Simulation summary

When cubic CoFe₂O₄ (space group Fd-3m) is calculated with LDA, the D(E) averaged from about 0.4 eV below to about 0.4 eV above EF is 0.925 states/eV per atom, the spin polarization P close to the Fermi level is -87.73 % and the max. atomic spin moment ms is 2.102 Bohr magnetons.
When CaCo2O4 (space group Cmcm) (-1.5% biaxial strain in the (001) plane) is calculated with LDA, the D(E) averaged from about 0.4 eV below to about 0.4 eV above EF is 0.573 states/eV per atom, the E_strained − E_unstrained is 4.350 meV per atom and the mean in-plane stress σ∥ (positive = tensile) is -5.604 GPa.
When trigonal Zr₁₀Ge₇ (space group P-31m) (at the lattice parameters of Zr₁₀Sn₇) is calculated with BLYP, the D(E) averaged from about 0.4 eV below to about 0.4 eV above EF is 0.676 states/eV per atom.
We ran r2SCAN on cubic Hf₄Co₇Ge₆ (space group Im-3m) ((110) biaxial strain, ε∥ = +2.4%, ε⊥ = 0) (remark: doubtful: the average over energy may be far from the value at the Fermi level itself, and can even change the other way) and found that its D(E) averaged from about 0.4 eV below to about 0.4 eV above EF is 0.424 states/eV per atom.
We ran LDA on trigonal SnCd₃Zn₂O₆ (space group P3m1) and found that its D(E) averaged from about 0.4 eV below to about 0.4 eV above EF is 0.071 states/eV per atom.
We ran rev-vdW-DF2 on Ta2TiMoS8 (space group Pmm2) and found that its D(E) averaged from about 0.4 eV below to about 0.4 eV above EF is 0.622 states/eV per atom.
When orthorhombic CoPtAl₂ (space group Imm2) is calculated with MS2 (remark: doubtful: the average over energy may be far from the value at the Fermi level itself, and can even change the other way), the D(E) averaged from about 0.4 eV below to about 0.4 eV above EF is 0.363 states/eV per atom.
When L12 Fe₃Ga (FM spin arrangement) is calculated with PBE, the D(E) averaged from about 0.4 eV below to about 0.4 eV above EF is 0.608 states/eV per atom, the spin polarization P close to the Fermi level is -24.40 % and the max. atomic spin moment ms is 2.365 Bohr magnetons. In the lab, Fe3Ga (Fm-3m) shows an ordered moment of 1.7 μB (for Fe).
We ran PBEsol on FeGa2Se4 (space group I-42m) and found that its D(E) averaged from about 0.4 eV below to about 0.4 eV above EF is 0.358 states/eV per atom and its max. atomic spin moment ms is 3.057 Bohr magnetons.
When triclinic HFeSe₂ (space group P-1) (P = 6 GPa) is calculated with LDA+U, the D(E) averaged from about 0.4 eV below to about 0.4 eV above EF is 0.287 states/eV per atom.
We ran rev-vdW-DF2 on monoclinic Zr₂TiMoS₈ (space group P2/m) and found that its D(E) averaged from about 0.4 eV below to about 0.4 eV above EF is 0.402 states/eV per atom.
We ran LDA+U on monoclinic Hf₂WTiO₈ (space group Pm) and found that its D(E) averaged from about 0.4 eV below to about 0.4 eV above EF is 0.384 states/eV per atom and its max. atomic spin moment ms is 0.000 Bohr magnetons.
We ran PBE on orthorhombic V₂NbMoO₈ (space group Cmmm) ((100) plane strained biaxially by -1%) and found that its D(E) averaged from about 0.4 eV below to about 0.4 eV above EF is 0.490 states/eV per atom, its spin polarization P close to the Fermi level is 52.43 %, its max. atomic spin moment ms is 1.359 Bohr magnetons, its E_strained − E_unstrained is 3.699 meV per atom and its mean in-plane stress σ∥ (positive = tensile) is -5.344 GPa.
When trigonal Mn₃Ni₆InGa₂ (space group P-3m1) ((0001) biaxial strain, ε∥ = +2.4%, ε⊥ = 0) is calculated with PBE, the D(E) averaged from about 0.4 eV below to about 0.4 eV above EF is 0.698 states/eV per atom, the spin polarization P close to the Fermi level is -28.91 %, the max. atomic spin moment ms is 3.463 Bohr magnetons, the E_strained − E_unstrained is 15.40 meV per atom and the mean in-plane stress σ∥ (positive = tensile) is 7.517 GPa.
We ran PBEsol on hexagonal NbFe₆Si₆ (space group P6/mmm) (at the lattice parameters of NbFe₆Ge₆) and found that its D(E) averaged from about 0.4 eV below to about 0.4 eV above EF is 0.914 states/eV per atom, its spin polarization P close to the Fermi level is -41.08 % and its max. atomic spin moment ms is 1.342 Bohr magnetons.
We ran PBEsol on orthorhombic MnCoNi₂ (space group Pmmm) ([001] axis strained uniaxially by -0.5%) and found that its D(E) averaged from about 0.4 eV below to about 0.4 eV above EF is 1.275 states/eV per atom, its max. atomic spin moment ms is 2.719 Bohr magnetons, its E_strained − E_unstrained is 0.258 meV per atom and its uniaxial stress σ (positive in tension) is -1.485 GPa.
When tetragonal CoPt₂Ni₃Si₆ (space group P4mm) ((001) plane strained biaxially by +1%) is calculated with PBEsol, the D(E) averaged from about 0.4 eV below to about 0.4 eV above EF is 0.300 states/eV per atom, the E_strained − E_unstrained is 2.479 meV per atom and the mean in-plane stress σ∥ (positive = tensile) is 3.245 GPa.
When orthorhombic Na₉Ga₄ (space group Cmcm) ((001) biaxial strain, ε∥ = -4.5%, ε⊥ = 0) is calculated with r²SCAN+D4, the D(E) averaged from about 0.4 eV below to about 0.4 eV above EF is 0.408 states/eV per atom.
When NbZr2TiSi8 (space group Amm2) is calculated with r2SCAN, the D(E) averaged from about 0.4 eV below to about 0.4 eV above EF is 0.348 states/eV per atom.
We ran PBE on trigonal HfVS₄ (space group P-3m1) ((0001) plane strained biaxially by +1%) and found that its D(E) averaged from about 0.4 eV below to about 0.4 eV above EF is 0.400 states/eV per atom, its spin polarization P close to the Fermi level is 79.68 % and its max. atomic spin moment ms is 1.405 Bohr magnetons.
When Fe2PtNi9 (space group Cmmm) (-1.6% uniaxial strain along [100]) is calculated with PBEsol, the D(E) averaged from about 0.4 eV below to about 0.4 eV above EF is 1.101 states/eV per atom, the spin polarization P close to the Fermi level is -48.94 %, the max. atomic spin moment ms is 2.805 Bohr magnetons, the E_strained − E_unstrained is 2.557 meV per atom and the uniaxial stress σ (positive in tension) is -4.668 GPa.
We ran PBEsol on trigonal GeSi₂C₂Sn (space group P3m1) ([11-20] axis strained uniaxially by -0.8%) and found that its D(E) averaged from about 0.4 eV below to about 0.4 eV above EF is 0.138 states/eV per atom, its E_strained − E_unstrained is 0.486 meV per atom and its uniaxial stress σ (positive in tension) is -1.354 GPa.
We ran PBEsol on monoclinic Ta₈CN₇ (space group Pm) (ε = +3% along [100], all other strain components zero) and found that its D(E) averaged from about 0.4 eV below to about 0.4 eV above EF is 0.317 states/eV per atom, its E_strained − E_unstrained is 12.47 meV per atom and its uniaxial stress σ (positive in tension) is 10.17 GPa.
We ran PBEsol on W4Mo3N7 (space group P-6m2) (+1.2% biaxial strain in the (11-20) plane) and found that its D(E) averaged from about 0.4 eV below to about 0.4 eV above EF is 0.549 states/eV per atom, its E_strained − E_unstrained is 6.992 meV per atom and its mean in-plane stress σ∥ (positive = tensile) is 9.246 GPa.